DFT results

Task: estimate the PBEsol result for MnFeF4 (Cmmm).
Answer: lattice constant a 6.801 Å, lattice constant b 6.863 Å, lattice constant c 3.179 Å, density 4.180 g/cm³ and mean distance to the nearest neighbour 2.044 Å

Task: estimate the PBE result for AgCrS2 (R3m) (+2% biaxial strain in the (0001) plane).
Answer: largest spin moment on one atom 3.258 μB, energy relative to the unstrained cell 5.328 meV/atom and mean in-plane stress, positive in tension 2.256 GPa
Measurements on AgCrS2 (R3m) find an ordered moment of 2.66 μB (for Cr, at 1.5 K, by neutron diffraction, on a powder).

Q: What does PBEsol+D3 give for Mg4TeO7 (F-43m)?
A: The calculated band gap is 0.73 eV.

Q: What does LDA (VWN) give for MgAu6Zn (P4/mmm)?
A: The density of states within about 0.2 eV of the Fermi level is 0.328 states/eV per atom.

Task: estimate the r2SCAN result for Ta3NbRu4 (Pmmm) (at 1.5 GPa).
Answer: volume 15.8 Å³/atom

Task: estimate the PBE+D3(BJ) result for Bi2Sb2Se3Te3 (Cm) (at 1.5 GPa).
Answer: lowest optical phonon at the zone centre (negative if imaginary) 34.36 cm⁻¹

Task: estimate the PBEsol result for Al6PAs5 (P3m1).
Answer: lattice constant a 3.991 Å, lattice constant c 19.54 Å, density 3.495 g/cm³ and mean distance to the nearest neighbour 2.434 Å

Task: estimate the LDA result for 2H-SiGe (+2% biaxial strain in the (0001) plane).
Answer: energy relative to the unstrained cell 10.45 meV/atom and mean in-plane stress, positive in tension 3.869 GPa